triclinic La2YIn3Se4S2 (space group P-1, #2); SevenNet-l3i5 (machine-learned potential); volume: 30.7 Å³/atom
monoclinic Ba3Sr3TiO8 (space group C2/m, #12); DFT-PBEsol; volume: 18.1 Å³/atom
Zr3IrGa5 (space group P-62m); DFT-PBEsol; volume: 17.0 Å³/atom
CoRhTe2Br2 (space group Pm); r2SCAN+rVV10; volume: 24.4 Å³/atom
hexagonal NbPd3 (space group P6_3/mmc, #194); LAK; volume: 16.3 Å³/atom [experimental value: NbPd3 (I4/mmm): volume = 14.90 Å³/atom (diffraction)]
Sr3IrN3 (space group P63/m); PET-MAD-S 1.6 (machine-learned potential); volume: 19.3 Å³/atom
cubic TiNb2Sn (space group F-43m, #216); DFT-PBEsol; volume: 17.7 Å³/atom
tetragonal tetrapalladium sulfide (space group P-42_1c, #114); DFT-HSE06; volume: 14.8 Å³/atom
Ru2CoAl3 (space group P4/mmm); SevenNet-l3i5 (machine-learned potential); volume: 12.9 Å³/atom
trigonal HfZr2Co3 (space group P-3m1, #164); SevenNet-l3i5 (machine-learned potential); volume: 16.1 Å³/atom
monoclinic Ti4Mo (space group P2_1/m, #11); MACE-MPA-0 (machine-learned potential); volume: 16.6 Å³/atom
monoclinic Y4SeS3Te2 (space group C2, #5); DFT-r2SCAN; volume: 30.8 Å³/atom
tetragonal TiMoCo6Al4 (space group I4/mmm, #139); DFT-r2SCAN; volume: 11.7 Å³/atom
monoclinic Co2Ag3Cu3 (space group C2/m, #12); DFT-PBEsol; volume: 13.3 Å³/atom
tetragonal ordered TiIn0.5Al0.5 (space group P4/mmm, #123); DFT-r2SCAN; volume: 17.5 Å³/atom
CdCuSi2P4 (space group I-4); r2SCAN+D3(BJ); volume: 19.1 Å³/atom
Ni8BC3 (space group P422); DFT-PBEsol; volume: 8.4 Å³/atom
monoclinic titanium dibromide (space group Cm, #8); rev-vdW-DF2 (remark: doubtful: it relaxed to a cell whose proportions differ from the given one's by over 8%); volume: 22.6 Å³/atom
L12 AlCu3; DFT-r2SCAN; volume: 12.1 Å³/atom
LiNbCoAl (space group F-43m); PET-OMat-S+D3(BJ) (machine-learned potential); volume: 12.7 Å³/atom
tetragonal AgCuAl2Te4 (space group I-42m, #121); DFT-HSE06; volume: 29.1 Å³/atom
monoclinic TaRu (space group C2/c, #15); DFT-PBEsol; volume: 15.6 Å³/atom [experimental value: TaRu (P4/mmm): volume = 15.79 Å³/atom (diffraction)]
AuCd-type NbPt; DFT-r2SCAN; volume: 16.2 Å³/atom
monoclinic InSeO3F (space group P2_1/m, #11); r2SCAN+rVV10; volume: 14.8 Å³/atom
orthorhombic Pd4Au (space group Immm, #71); DFT-r2SCAN; volume: 15.4 Å³/atom
CrTiSiN (space group R3m); DFT-PBEsol; volume: 11.3 Å³/atom
V2GaC (space group P63/mmc); PET-OMat-S (machine-learned potential); volume: 12.0 Å³/atom
orthorhombic In3Al2P3As2 (space group Imm2, #44); DFT-HSE06; volume: 24.4 Å³/atom
rhombohedral SbAs3Ag4Se8 (space group R-3m, #166); DFT-r2SCAN; volume: 22.1 Å³/atom
monoclinic AlTaNbW5 (space group Pm, #6); DFT-HSE06; volume: 16.2 Å³/atom
cubic K2VBr6 (space group Fm-3m, #225); PET-OMat-S (machine-learned potential); volume: 32.4 Å³/atom
Ag2CdSnS2Se2 (space group P1); DFT-HSE06; volume: 26.4 Å³/atom